DFT results

When CdO (Fm-3m) is measured, the bulk modulus is 147 GPa (powder, high-pressure X-ray diffraction). When CdO [P3m1] is calculated with r2SCAN, the slope of Eg versus pressure is -1.1 meV/GPa, the computed ∂Eg/∂(ln V) is 0.11 eV, the computed volume deformation potential of the minimum direct band gap is 0.11 eV and the modulus of hydrostatic compression is 106 GPa.

We ran r2SCAN on Ga₂In [P6₃/mmc] and found that its volume is 21 A^3/atom.

When C₆H₁₀N₂O₂ [P-1] is calculated with r2SCAN+rVV10, the average Bader volume of C is 7.3 Å3, the average Bader volume of H is 5.4 Å3, the average Bader volume of O is 16.9 Å3 and the average Bader volume of N is 13.6 Å3.

We ran r2SCAN on In₄ZnIr₂ [R-3m] and found that its Ir 5d projected DOS at the Fermi level (states/eV per Ir atom) is 0.50, its Zn 3d projected DOS at the Fermi level (states/eV per Zn atom) is 0.010, its In 5s projected DOS at the Fermi level (states/eV per In atom) is 0.069 and its In 5p projected DOS at the Fermi level (states/eV per In atom) is 0.37.

When GaYK₂Br₆ [R3] is calculated with r2SCAN+rVV10, the average Bader volume of K is 22.7 Å3, the average Bader volume of Y is 14.7 Å3, the average Bader volume of Ga is 23.5 Å3 and the average Bader volume of Br is 42.9 Å3.

When C14H15FN2O2S [P-1] is calculated with r2SCAN+rVV10, the N 2p electron count per atom (filled states) is 3.6, the N 2p-band center vs. VBM (occupied states) is -5.90 eV, the S 3p electron count per atom (filled states) is 4.4, the S 3p-band center vs. VBM (occupied states) is -1.19 eV, the F 2p electron count per atom (filled states) is 5.2 and the F 2p-band center vs. VBM (occupied states) is -6.12 eV.

We ran r2SCAN+rVV10 on ZnBa₃ [Cmcm] and found that its Ba 5p electron count per atom (filled states) is 6.0, its occupied Ba 5p band center relative to the Fermi level is -14.51 eV, its Zn 3d electron count per atom (filled states) is 10 and its occupied Zn 3d band center relative to the Fermi level is -7.20 eV.

When HfSc₂Rb₂Te₆ [C2/m] is calculated with r2SCAN shifted to the HSE06 gap with spin–orbit coupling, the computed offset of the absorption onset above the band gap is 0.59 eV, the energy at which direct absorption first reaches 10 per micrometre is 1.99 eV, the direct absorption coefficient at 589 nm is 15 per μm and the limiting efficiency of a 0.5-micrometre-thick solar cell based on the direct absorption spectrum is 15.4 %.

When ordered Rh₂ZnIn₀.₅Ga₀.₅ [P4/mmm] is calculated with r2SCAN, the G is 87.0 GPa, the modulus of elasticity in tension is 227 GPa, the Poisson coefficient is 0.31, the mass per unit volume is 10.7 g/cm³, the modulus of hydrostatic compression is 194 GPa and the Ranganathan–Ostoja-Starzewski anisotropy index is 0.26.

We ran r2SCAN+U on CeNaK₂Cl₆ [P2₁/c] and found that its computed direct band gap is 2.17 eV.

When TiAl₂MnO₆ [R3] is calculated with r2SCAN+U, the average Bader volume of Mn is 9.5 Å3, the average Bader volume of Al is 3.2 Å3, the average Bader volume of Ti is 7.0 Å3 and the average Bader volume of O is 12.1 Å3.

We ran r2SCAN on HfRh8Sb2 [Immm] and found that its Vzz at the Hf nucleus is -7.20 ×10²¹ V/m², its ηQ(Hf) is 0.20, its Hf quadrupolar coupling magnitude is 587 MHz, its highest nuclear quadrupole resonance frequency of hafnium is 125 MHz, its Vzz at the Sb nucleus is 4.30 ×10²¹ V/m² and its ηQ(Sb) is 0.09.